Simulation summary

HSE06 gives the H_{i}× defect in monoclinic Cd8S3Se3Te2 (Pm) (32 atoms per supercell) a calculated widest band gap in the vicinity of the Fermi level of 1.263 eV and a calculated gap between the highest occupied and lowest unoccupied levels of 0.000 eV.
r2SCAN+D3(BJ)-ATM predicts that the Zn_{Na} defect in rhombohedral BiAg2NaBr6 (R3) (1 of 4 replaced) has a calculated widest band gap in the vicinity of the Fermi level of 1.538 eV and a calculated gap between the highest occupied and lowest unoccupied levels of 0.000 eV.
SOGGA gives Br substituting for O in MgO2 (Pa-3) (1 in 32) (remark: doubtful) a calculated widest band gap in the vicinity of the Fermi level of 1.507 eV. In experiments on MgO2 (Pa-3), the optical gap is 4.41 eV (nanostructure, UV-Vis absorption).
LDA predicts that the As_{S} defect (next to 2 Ac, 3 Na and 1 Y) in monoclinic YAcNa2S4 (P2/m) (1 of 16 replaced) has a calculated widest band gap in the vicinity of the Fermi level of 1.431 eV and a calculated gap between the highest occupied and lowest unoccupied levels of 0.000 eV.
HSE06 gives the Hf_{La} defect in rhombohedral ZnLaSbS (R-3m) (1 of 8 replaced) a calculated widest band gap in the vicinity of the Fermi level of 0.293 eV and a calculated gap between the highest occupied and lowest unoccupied levels of 0.000 eV.
HSE06 predicts that P substituting for O (site 4 of 4) in RbSO4F (P-1) (1 in 16) has a calculated widest band gap in the vicinity of the Fermi level of 3.040 eV, a calculated gap between the highest occupied and lowest unoccupied levels of 3.040 eV, a cell spin magnetic moment of 1 μB and a maximum local spin moment of 0.205 μB.
HSE06 predicts that the Lu_{Sr}× defect in monoclinic BiLuSr2O6 (C2/m) (30 atoms per supercell) (remark: doubtful: a hybrid seldom loses a moment, so this one has probably kept a false state from its start) has a calculated widest band gap in the vicinity of the Fermi level of 2.440 eV, a calculated gap between the highest occupied and lowest unoccupied levels of 0.000 eV, a cell spin magnetic moment of 0.000 μB and a maximum local spin moment of 0.000 μB.
r2SCAN predicts that the v_{O}× defect (site 3 of 4) in monoclinic Cu2MgP2O8 (C2) (52 atoms per supercell) has a calculated widest band gap in the vicinity of the Fermi level of 2.661 eV and a calculated gap between the highest occupied and lowest unoccupied levels of 0.000 eV.
HSEsol predicts that the Co_{Sn} defect in ilmenite-type SnCaO3 (1 of 8 replaced) has a calculated widest band gap in the vicinity of the Fermi level of 2.467 eV, a calculated gap between the highest occupied and lowest unoccupied levels of 2.467 eV, a cell spin magnetic moment of 5 μB and a maximum local spin moment of 3.347 μB. As measured, undoped SnCaO3 (R-3) has a band gap of 4.4 eV (powder, optical absorption).
evGW@r2SCAN gives RbLiCrO4 (P63) a calculated widest band gap in the vicinity of the Fermi level of 7.346 eV and a calculated gap between the highest occupied and lowest unoccupied levels of 7.346 eV.
HSE06 predicts that the Br_{Se} defect (site 1 of 2) in orthorhombic Cu3PS2Se2 (Pmn21) (1 of 8 replaced) has a calculated widest band gap in the vicinity of the Fermi level of 1.508 eV and a calculated gap between the highest occupied and lowest unoccupied levels of 0.000 eV.
revM11 gives tetragonal Ga2Te5 (I4/m) a calculated widest band gap in the vicinity of the Fermi level of 5.612 eV and a calculated gap between the highest occupied and lowest unoccupied levels of 5.612 eV. Measurements on Ga2Te5 (I4/m) find a smallest direct gap of 1.36 eV (film, optical absorption corrected for scattering).
HSE06 predicts that the Ni_{Zn} defect (site 1 of 2) in monoclinic Zn2Cd2Mg3O7 (Cm) (1 of 6 replaced) (remark: doubtful) has a calculated widest band gap in the vicinity of the Fermi level of 1.841 eV.
RS-DDH gives the Sr_{La}× defect (site 1 of 2) in rhombohedral ZrLa2SrO6 (R3) (70 atoms per supercell) (remark: doubtful: the k-mesh, or the interpolation on it, may be too coarse) a calculated widest band gap in the vicinity of the Fermi level of 5.465 eV and a calculated gap between the highest occupied and lowest unoccupied levels of 0.795 eV.
HSE06 gives the Co_{P} defect in wurtzite-derived Mg2PN3 (25% Co doping) a calculated widest band gap in the vicinity of the Fermi level of 2.221 eV and a calculated gap between the highest occupied and lowest unoccupied levels of 2.209 eV. Experimentally, undoped Mg2PN3 (Cmc21) has a band gap of 5.3 eV (powder, N K-edge X-ray emission and absorption spectroscopy).
HSE06 predicts that the Te_{As} defect (site 1 of 2) in orthorhombic Ga5As3Se3 (Pmm2) (1 of 12 replaced) has a calculated widest band gap in the vicinity of the Fermi level of 1.134 eV and a calculated gap between the highest occupied and lowest unoccupied levels of 0.000 eV. Measurements on undoped Ga2.5As1.5Se1.5 (alloy, sphalerite, F-43m) find a band gap of 1.6 eV (conductivity and Hall vs temperature).